DFT results

HSE06 gives S incorporated on the As sublattice (site 2 of 2) in As2 Se1 Si1 Y4 (#119) (on 1 of 8 sublattice sites) an energy of substitution of -1.20 eV.

DD-r²SCANH predicts that In3AlP2As2 (Amm2) has a calculated largest gap near E_F of 1.460 eV and a calculated HOMO-LUMO gap of 1.460 eV.

HISS predicts that a (110)-oriented slab of Ni4 Zn1 (t_film ≈ 12 Å, surface ∥ parent {210}_cubic, outermost Ni → Co) has a net spin moment of 0.86 μB/atom.

LDA predicts that the (11-20) surface of Ga3AlPSb3 (P3m1) (6.3 Å film) has an ionization energy of 5.12 eV.

r²SCAN+SOC predicts that Ca2 Cu4 P5 Pd2 (#139) has a N(E) within ~0.4 eV of E_F of 0.279 states/eV per atom.

HSE06 gives Ga1 S1 (#166) a calculated largest gap near E_F of 2.115 eV and a calculated HOMO-LUMO gap of 2.115 eV. Experiment gives Ga1 S1 (3-layer polytype, R-3m) a band gap of 2.55 eV (film, room-temperature photoluminescence).

PBEsol predicts that Ge2 Nb2 Ti1 (#127) has a formation energy of -0.62 eV/atom.

PBEsol gives Al incorporated on the Ga sublattice (site 2 of 3) in Ga4 Ir1 Pd3 Y2 (#115) (on 1 of 12 sublattice sites) (remark: doubtful: it relaxed to a cell whose proportions differ from the given one's by over 8%) a N(E) within ~0.4 eV of E_F of 0.544 states/eV per atom.

r²SCAN+SOC gives the Mg3 Sn1 Zn2(110) surface (#123) (9.4 Å thick film) a N(E) within ~0.2 eV of E_F of 0.333 states/eV per atom.

WC predicts that a (010)-oriented slab of Co6 Hf1 Zn5 (t_film ≈ 12 Å, surface ∥ parent {110}_cubic, outermost Zn → Hg) has a net spin moment of 0.32 μB/atom.

r²SCAN+D3(BJ)-ATM gives the I5 K3 Na2(010) surface (#71) (6.8 Å thick film) an ionization energy of 6.07 eV.

r²SCAN+SOC gives a neutral Ti-on-Pt antisite in Ti2PtSi2 (P4/mbm) (30-atom cell, from the pure elements) an E_form of 1.38 eV.

LDA gives the (10-10) surface of Pt3Te2 (R32) (7.8 Å film) (remark: doubtful: it includes the strain energy of another functional's geometry) a surface energy of 1.01 J/m².

SevenNet-l3i5 (machine-learned potential) predicts that the (100) surface of TiMnO4 (I-4m2) (3.7 Å film) has a surface energy of 0.50 J/m².

rev-vdW-DF2 predicts that the Pd6 Si1 Zn1(100) surface (#139) (8.1 Å thick film) has a calculated band gap of 0.00 eV.

PET-OMAD-S (machine-learned potential) gives Pt4PdCu4 (I4/mmm) a Hill-averaged shear modulus G_H of 62.13 GPa, a Young's modulus (Voigt–Reuss–Hill average) of 169.6 GPa, a C11 of 310.3 GPa, a C12 of 135.8 GPa, a C13 of 182.2 GPa and a C33 of 260.2 GPa.